Calculated properties

We ran r2SCAN on LaAuGa$_6$ (P4/mmm) and found that its volume is 20 Å3/atom.
When FeNi$_2$HgN (P4/mmm) is calculated with PBEsol, the volume is 11 Å3/atom.
When MnWV4 (F-43m) is calculated with OFR2, the volume is 14 Å3/atom.
We ran LDA+U on Ba$_3$InO (Pm$\bar{3}$m) and found that its volume is 31 Å3/atom.
When B2NP (P3m1) (+2% biaxial strain in the (10-10) plane) is calculated with LDA, the volume is 9 Å3/atom.
We ran r2SCAN+rVV10 on HfAuCuIn (F-43m) and found that its volume is 18 Å3/atom.
Experimentally, Pt7Cu (Fm-3m) has a volume of 14.77 Å³/atom (diffraction). We ran BEEF-vdW on Pt$_7$Cu (Fm$\bar{3}$m) and found that its volume is 16 Å3/atom.
Measurements on LiO4Cl (Pnma) find a volume of 12.05 Å³/atom (diffraction). We ran OFR2 on LiO$_4$Cl (I$\bar{4}$2m) and found that its volume is 11 Å3/atom.